DFT results

| Crystal | Symmetry | Functional | Atomic volume [Å³ per atom] | measured |
|---|---|---|---|---|
| K<sub>2</sub>PdBrF<sub>3</sub> | Pmc2<sub>1</sub>, #26 | r²SCAN+rVV10 | 19.5 | - |
| LaPdAs | P6<sub>3</sub>/mmc, #194 | r²SCAN | 22.4 | - |
| Ti<sub>2</sub>MoB<sub>6</sub> | P6/mmm, #191 | r²SCAN | 8.5 | - |
| CaAuSb | F-43m, #216 | HSE06 | 25.8 | CaAuSb (P63/mmc): volume = 23.85 Å³/atom (diffraction) |
| LiSrMg₃Bi₃ | #160 | HSEsol | 29.0 | - |
| H<sub>2</sub>S<sub>3</sub>Cl<sub>3</sub>F<sub>3</sub> | P1, #1 | r²SCAN+rVV10 | 18.3 | - |
| CuS<sub>4</sub> | P2, #3 | PBE | 32.0 | - |
| Na2TiTeO6 | R3 | r²SCANh | 12.2 | - |
| CsKTa<sub>2</sub>Se<sub>6</sub> | Cm, #8 | r²SCAN+rVV10 | 28.9 | - |
| NaB3O5 | C2 | PBE | 10.7 | NaB3O5 (P21/c): volume = 11.12 Å³/atom (diffraction) |
| Ca<sub>2</sub>Ni<sub>7</sub> | R-3m, #166 | r²SCAN | 13.9 | - |
| BiAl₂SbO₆ | #2 | r²SCAN+rVV10 | 14.0 | - |